Simulation summary

DFT-PBE gives gold vanadium oxide (Au4VO4) in I-42m, No. 121 (uniaxially strained by +2% along [001]) a density of states within about 0.2 eV of the Fermi level of 0.345 states/eV per atom.
rev-vdW-DF2 gives CsCl-type IrAl (remark: doubtful) a density of states within about 0.2 eV of the Fermi level of 0.269 states/eV per atom.
As measured, unstrained LiNbO3 (R-3) has a highest zone-centre phonon of 738 cm⁻¹ (powder, Raman scattering). PET-MAD-S 1.6 (machine-learned potential) predicts that ferroelectric lithium niobate in R3c, No. 161 (+1.5% isotropic strain within the (0001) plane) (remark: without LO-TO splitting) has a highest zone-center phonon of 855 cm⁻¹.
DFT-PBEsol gives vanadium tantalum carbide (V3Ta3C4) in P-3m1, No. 164 (under 5 GPa) a density of states within about 0.2 eV of the Fermi level of 0.599 states/eV per atom, a spin polarisation near the Fermi level of -0.13 % and a largest spin moment on one atom of 0.497 μB.